Formula  Space group  Case  Method  Result  expt.
cubic Ta<sub>3</sub>Ru  No. 225  -  PET-MAD-S 1.6 (machine-learned potential)  atomic volume 17 Å³ per atom  -
silicon-III  -  -  PET-MAD-S 1.6 (machine-learned potential)  atomic volume 18 Å³ per atom  volume 18.26 Å³/atom (diffraction)
trigonal Y<sub>2</sub>ZrN<sub>3</sub>  No. 164  pressurized to 16 GPa  HSE  atomic volume 13 Å³ per atom  -
monoclinic Cs<sub>2</sub>KInBrCl<sub>3</sub>  No. 6  -  HLE16  orientationally averaged electronic relative permittivity ε<sub>r</sub>,∞ 2.343; directionally averaged long-wavelength refractive index 1.531  -
tetragonal TaZr<sub>2</sub>Mo<sub>5</sub>  No. 139  -  PET-OMAD-S (machine-learned potential)  incompressibility 177 GPa  -
Mn2CoGa  F-43m  +0.8% biaxial strain in the (111) plane  LAK  net magnetization 2.0 μB/atom  Mn2CoGa (F-43m): net moment 0.512 μB/atom (at 2 K, by magnetometry, on a single crystal)
tetragonal ordered In<sub>0.2</sub>Al<sub>0.8</sub>Sb  No. 82  -  PBEsol+D3  atomic volume 30 Å³ per atom  -
orthorhombic YSc<sub>2</sub>InN<sub>4</sub>  No. 47  -  sX-LDA  calculated smallest direct gap 1.544 eV  -